crystal & symmetry & system & experiment & method & remark & result \\
\hline
silver zinc phosphate & #82 & - & AgZnPO4 (P21/c): volume = 14.08 Å³/atom (296 K, diffraction) & SevenNet-0 (machine-learned potential) & - & volume 14.8 Å³/atom \\
KYSiS$_{4}$ & #4 & - & - & DFT-PBEsol & - & volume 24.0 Å³/atom \\
Mg2PdNi & P4/mmm & - & - & optB86b-vdW & - & density of states within about 0.4 eV of the Fermi level 0.382 states/eV per atom \\
Fe$_{6}$Co & #148 & - & - & MACE-MPA-0 (machine-learned potential) & - & energy of formation -0.01 eV/atom \\
Pd$_{3}$NiZn$_{2}$ (010) & #65 & 19.0 Å film & - & DFT-PBEsol & - & density of states within about 0.2 eV of the Fermi level 0.754 states/eV per atom; largest spin moment on one atom 0.314 μB \\
FeIr$_{4}$ZnGa$_{2}$ & #123 & germanium at the gallium position (site 1 of 2), 1 in 8 & - & PBEsol+DMFT & - & largest lasting moment of a d shell in the paramagnet 2.885 μB; largest instantaneous moment of a d shell 3.029 μB \\
MoVS$_{3}$Se & #25 & bismuth at the sulfur position (site 2 of 3), 1 in 12 & - & optB86b-vdW & doubtful: it includes the strain energy of another functional's geometry & substitution energy 1.97 eV \\
ScZrTe & #129 & - & - & HISS & - & calculated band gap 0.00 eV \\
Ca$_{4}$FeO$_{5}$ (001) & #87 & 9.4 Å film & - & TASK & - & net moment 0.40 μB/atom \\
Cu2Ni4Pd & Cm & - & - & EAM (force field) & - & volume 11.8 Å³/atom \\
MgAg$_{3}$ & #194 & - & - & DFT-r2SCAN & - & lattice constant a 5.821 Å; lattice constant c 4.763 Å; density 8.267 g/cm³; mean distance to the nearest neighbour 2.909 Å; shortest distance between two atoms 2.908 Å \\
Sc$_{2}$AsSe & #166 & - & - & HISS & - & density of states within about 0.2 eV of the Fermi level 0.323 states/eV per atom; mean Fermi velocity 7.036 10⁵ m/s \\
Nb$_{5}$In$_{2}$ & #12 & - & - & MACE-MPA-0 (machine-learned potential) & - & volume 19.1 Å³/atom \\
Fe$_{5}$Al$_{4}$Si (110) & #123 & 4.0 Å film & - & DFT-HSE06 & - & calculated band gap 0.00 eV \\
NiAl2 & I4/mmm & (100) surface, 6.0 Å film & - & DFT (LDA) & doubtful: it includes the strain energy of another functional's geometry & surface energy 1.70 J/m2 \\
2H-gallium phosphide & - & - & GaP (P63mc): band gap = 2.19 eV (nanostructure, film, 10 K, photoluminescence excitation) & DFT (LDA) & - & calculated widest gap near the Fermi level 1.172 eV; calculated gap between filled and empty levels 1.172 eV \\
CoNi$_{3}$Cu$_{3}$ (11$\bar{2}$0) & #160 & 4.9 Å film & - & DFT-r2SCAN & - & density of states within about 0.2 eV of the Fermi level 0.693 states/eV per atom; spin polarisation near the Fermi level -49.86 %; largest spin moment on one atom 2.096 μB \\
ordered Si$_{3.5}$Ge$_{1.5}$C$_{2}$ & #146 & nitrogen at the carbon position (site 2 of 2), 25% N & - & DFT-r2SCAN & - & lattice constant a 9.035 Å; lattice constant c 8.354 Å; mean distance from the doped site to its 4 nearest neighbours 1.967 Å; change in volume per atom -1.271 % \\
Pt$_{2}$PdAl & #127 & - & - & DFT (LDA) & - & density of states within about 0.4 eV of the Fermi level 0.620 states/eV per atom \\
CsScCdCl$_{6}$ & #149 & - & - & DFT-HSE06 & - & volume 34.1 Å³/atom \\
PtAg4Cu3 & Pmmm & - & - & DFT-PBEsol & - & bulk modulus 150 GPa \\
Rb$_{4}$IrO$_{4}$ & #87 & neutral native oxygen interstitial, 36-atom cell & - & DFT-PBEsol & not the ground state & net spin moment of the cell 12 μB; largest spin moment on one atom 1.290 μB \\
zinc metasilicate (001) & #62 & 9.6 Å film & - & r2SCAN+rVV10 & - & electron affinity 3.82 eV \\
Cs$_{5}$H$_{4}$Br & #12 & neutral vacant hydrogen site (site 1 of 2), 30-atom cell & - & DFT-HSE06 & - & calculated widest gap near the Fermi level 2.603 eV; calculated gap between filled and empty levels 0.968 eV; net spin moment of the cell 1 μB; largest spin moment on one atom 0.018 μB \\